Q: What does HSE06 give for Y3TbO6 (Ia-3)?
A: The volume is 14.9 Å³ per atom.

Task: estimate the r²SCAN result for Nb5ScC6 (P-3m1).
Answer: volume 11.4 Å³ per atom

Task: estimate the LDA result for Rb3Au3Zn4 (P-3m1).
Answer: volume 27.3 Å³ per atom

Q: What does PBEsol give for AlIr4HfSc2 (R-3m)?
A: The volume is 15.8 Å³ per atom.

Q: What does PBEsol give for Ru2ScSb (Fm-3m)?
A: The volume is 15.7 Å³ per atom.

Task: estimate the PBEsol result for A15 Mo3Ge (Pm-3n).
Answer: volume 14.8 Å³ per atom

Task: estimate the r²SCAN result for AlBS3 (Cc).
Answer: volume 19.6 Å³ per atom

Q: What does r2SCAN+rVV10 give for CuTlSe4 (P2_12_12_1)?
A: The volume is 25.9 Å³ per atom.

Task: estimate the r2SCAN+U result for PtCuO2 (I-4m2).
Answer: volume 11.9 Å³ per atom

Q: What does r²SCAN give for CdCu2SiSe4 (Pmn2_1)?
A: The volume is 22.4 Å³ per atom.

Q: What does optB86b-vdW give for CdI2-type rhodium ditelluride?
A: The volume is 24.1 Å³ per atom.
As measured, RhTe2 (Pa-3) has a volume of 22.27 Å³/atom (diffraction).

Task: estimate the r2SCAN+rVV10 result for wurtzite beryllium monoxide (P6_3mc).
Answer: volume 6.8 Å³ per atom
Experiment gives it a volume of 6.90 Å³/atom (diffraction).

Q: What does r²SCAN give for Cu5Te4 (P4mm)?
A: The volume is 21.5 Å³ per atom.

Task: estimate the r²SCAN result for RuScSb (P4_2/mmc).
Answer: volume 20.7 Å³ per atom

Task: estimate the PBEsol result for W3B2 (Cmmm).
Answer: volume 11.4 Å³ per atom

Task: estimate the r2SCAN+U result for W2V2O11 (P-1).
Answer: volume 13.0 Å³ per atom

Q: What does r²SCAN give for Ta3N2 (R-3c)?
A: The volume is 12.3 Å³ per atom.

Task: estimate the r2SCAN+rVV10 result for Ir3GeTe (P4/nmm).
Answer: volume 19.0 Å³ per atom

Q: What does r2SCAN+rVV10 give for AuSbTe (P3m1)?
A: The volume is 25.2 Å³ per atom.

Q: What does HSE06 give for ordered Mg0.5Zn0.5S (R3m)?
A: The volume is 21.4 Å³ per atom.

Task: estimate the r2SCAN+rVV10 result for Cu3KS2 (R-3m).
Answer: volume 23.7 Å³ per atom
In experiments on Cu3KS2 (C2/m), the volume is 18.23 Å³/atom (diffraction).

Q: What does r²SCAN give for MgZnTiGeN4 (I-4)?
A: The volume is 11.9 Å³ per atom.

Q: What does r²SCAN give for YB2C2 (I4/mcm)?
A: The volume is 10.2 Å³ per atom.

Task: estimate the r2SCAN+rVV10 result for Y5Si3 (P6_3/mcm).
Answer: volume 24.6 Å³ per atom

Task: estimate the r²SCAN result for BaWO3F2 (P21/c).
Answer: volume 16.5 Å³ per atom

Q: What does r²SCAN give for LiAuGa2 (Fm-3m)?
A: The volume is 15.7 Å³ per atom.

Task: estimate the r2SCAN+U result for TiYO3 (P-1).
Answer: volume 13.0 Å³ per atom
In the lab, TiYO3 (Pnma) shows a volume of 11.55 Å³/atom (293 K, diffraction).

Task: estimate the B3LYP result for zinc carbodiimide (ZnCN2) (I-4m2).
Answer: volume 13.6 Å³ per atom
When ZnCN2 (I-42d) is measured, the volume is 13.16 Å³/atom (293 K, diffraction).

Task: estimate the r²SCAN result for Cu2MgLi3Si2 (P-4m2).
Answer: volume 13.1 Å³ per atom

Task: estimate the r²SCAN result for MgSc7S8 (Fm-3m).
Answer: volume 17.7 Å³ per atom

Q: What does r²SCAN give for ordered Hf0.75Zr0.25N (Pm-3m)?
A: The volume is 11.7 Å³ per atom.

Q: What does r2SCANh give for Al5Mg3ScC6 (Cm)?
A: The volume is 11.6 Å³ per atom.